DFT results

calcium sulfate (F-43m), uniaxial strain ε = +1% along [001] by GGA-PBEsol -> atomic volume 25 Å³ per atom [experiment: unstrained CaSO4 (Cmcm): volume = 12.63 Å³/atom (diffraction)]
EuGeN$_{2}$ (P3m1) by r2SCAN meta-GGA (remark: doubtful) -> mean density of states in a window of roughly ±0.2 eV centred on E$_{F}$ 0.601 states/eV per atom, spin polarisation in the vicinity of the Fermi level 85.89 %
Si$_{4}$CGe$_{3}$ (Pm), uniaxial strain ε = +2.4% along [001] by PET-MAD-S 1.6 (machine-learned potential) -> atomic volume 19 Å³ per atom
FeNi (P4mm) by GGA-PBEsol -> net magnetic moment μ 1.6 Bohr magnetons per atom [experiment: FeNi (alloy, Fm-3m): saturation moment per atom = 1.64 μB (magnetic induction)]
RbCs$_{2}$Ge$_{3}$I$_{9}$ (P-3m1), constrained to the Cs$_{2}$RbSn$_{3}$I$_{9}$ lattice by HSE06@PBE -> computed VBM–CBM gap 1.5 eV
Ta$_{4}$BC (I422) by revPBE -> mean density of states in a window of roughly ±0.4 eV centred on E$_{F}$ 0.433 states/eV per atom
yttrium sesquicarbide (I-43d) by GGA-PBEsol -> atomic volume 14 Å³ per atom
SnSi5C6 (P3m1) by r2SCAN meta-GGA -> ε$_{s}$ 10
TaCrP8 (C2), +2% biaxial strain in the (001) plane by GGA-PBEsol -> atomic volume 16 Å³ per atom
GaCuK$_{2}$H$_{6}$ (Fm-3m), P = 3 GPa by rSCAN -> mean density of states in a window of roughly ±0.2 eV centred on E$_{F}$ 0.099 states/eV per atom
In$_{6}$PAs$_{4}$Sb (P3m1), uniaxial strain ε = -1.2% along [0001] by GGA-PBE -> computed VBM–CBM gap 0.0 eV
RhCu (R-3m) by r2SCAN meta-GGA (remark: doubtful: it includes the strain energy of another functional's geometry) -> ΔE$_{f}$ 0.1 eV atom⁻¹